Calculated properties

Task: estimate the DFT-r2SCAN result for In4CdZnSe8 (No. 5) (+1% axial strain in the [001] direction).
Answer: unit-cell edge length a 8.254 angstrom, cell length b 11.61 angstrom, lattice parameter c 8.339 angstrom, theoretical density 5.271 g/cm³, mean nearest-neighbour (NN) spacing 2.565 angstrom and smallest first-neighbour distance of selenium 2.489 angstrom

Q: What does DFT-r2SCAN give for RuLaCa2O6 (No. 148) (lattice fixed to that of Ba2LaRuO6)?
A: The highest spin moment of any atom is 1.712 Bohr magnetons.

Task: estimate the PET-OMat-S (machine-learned potential) result for ordered Ta0.5Nb0.5C (No. 187) ((11-20) biaxial strain, ε = +2.4%).
Answer: E_strain 22.20 meV per atom and direction-averaged in-plane stress σip (positive for tension) 12.33 GPa

Task: estimate the DFT (LDA) result for rhombohedral barium titanium oxide ((0001) biaxial strain, ε = +3%).
Answer: calculated minimum direct band gap 3.213 eV
Measurements on unstrained BaTiO3 (tetragonal, P4mm) find a smallest direct gap of 3.13 eV (single crystal, 298 K, from k^2 extrapolation, optical absorption edge).

Task: estimate the DFT-PBE result for YLuO3 (P3m1).
Answer: electron effective mass 0.46 m_e

Task: estimate the SevenNet-l3i5 (machine-learned potential) result for CdAuAlO4 (R3m).
Answer: E_f -1.19 eV atom⁻¹

Q: What does PBE+D3 give for an isolated sheet of BiSbTe3 (remark: doubtful)?
A: The electron affinity (EA) is 3.61 eV.

Task: estimate the MACE-MPA-0 (machine-learned potential) result for Ni2FeCr (No. 99).
Answer: volume 11.3 Å^3/atom

Q: What does PET-MAD-S 1.6 (machine-learned potential) give for TiWSi4 (No. 12)?
A: The bulk modulus is 157 GPa.

Task: estimate the DFT-PBEsol result for Mn2FeNi (P4mm) (remark: doubtful).
Answer: N(E) within ~0.2 eV of EF 1.146 states/eV per atom, mean carrier speed at the Fermi energy 2.915 10⁵ m/s, spin polarization around the Fermi energy 20.58 % and highest spin moment of any atom 1.760 Bohr magnetons

Q: What does DFT-r2SCAN give for PbAl2 (No. 225) (remark: doubtful)?
A: The N(E) within ~0.2 eV of EF is 0.237 states/eV per atom.

Task: estimate the DFT-PBEsol result for W2CrO9 (P4/mmm) (on the lattice of W2MoO9).
Answer: magnetic moment per atom 0.02 μB/atom

Task: estimate the DFT-PBEsol result for Al4P2NSb (No. 25) (remark: without LO-TO splitting).
Answer: highest phonon wavenumber at q = 0 (without LO–TO splitting) 631 cm⁻¹

Task: estimate the DFT-PBE result for 2H-elemental silver.
Answer: softest optical mode frequency at q = 0 (negative if unstable) 62.83 cm⁻¹

Task: estimate the MACE-MPA-0+D3(BJ) (machine-learned potential) result for ordered W0.5Mo0.5S2 (No. 160) (+3% axial strain in the [1-100] direction).
Answer: E_strain 12.62 meV per atom and σ (uniaxial, tension positive) 7.507 GPa

Q: What does r²SCAN+D3(BJ) give for mercury(I) bromide (HgBr) (No. 139)?
A: The unit-cell edge length a is 4.643 angstrom, the lattice parameter c is 11.29 angstrom, the theoretical density is 7.651 g/cm³, the mean nearest-neighbour (NN) spacing is 2.589 angstrom and the shortest Hg nearest-neighbor distance is 2.589 angstrom.
Experimentally, it has a = 4.66, c = 11.12 Å (HgCl type) and a density of 7.51 g/cm³.

Task: estimate the DFT-PBEsol result for NiAs2O6 (No. 162).
Answer: magnetic moment per atom 0.22 μB/atom

Q: What does DFT-PBE give for In4SbAs2P (No. 111)?
A: The volume is 30.4 Å^3/atom.

Q: What does PET-OMat-S+D3(BJ) (machine-learned potential) give for ZrSiC2 (No. 156) (remark: without LO-TO splitting)?
A: The highest phonon wavenumber at q = 0 (without LO–TO splitting) is 854 cm⁻¹.

Task: estimate the DFT-PBEsol result for TaReAs3 (No. 8) ((100) biaxial strain, ε = +2%).
Answer: calculated E_gap 0.00 eV

Q: What does DFT-PBE give for Hf2SrBaO6 (No. 123) (external pressure of 5 GPa)?
A: The unit-cell edge length a is 4.137 angstrom, the lattice parameter c is 8.273 angstrom, the theoretical density is 7.952 g/cm³ and the mean nearest-neighbour (NN) spacing is 2.231 angstrom.

Task: estimate the DFT-PBE result for ordered SnS0.5Se0.5 (No. 166).
Answer: E_f -0.42 eV atom⁻¹

Q: What does MACE-MPA-0 (machine-learned potential) give for YCrO3 (Pnma) (-1.5% biaxial strain in the (001) plane) (remark: not the ground state)?
A: The volume is 11.3 Å^3/atom.

Q: What does DFT (LDA) give for TiSrN2 (No. 129) (external pressure of 20 GPa)?
A: The calculated E_gap is 0.49 eV.
Experimentally, TiSrN2 (P4/nmm) at ambient pressure has a band gap of 1.63 eV (polycrystal, optical absorption edge).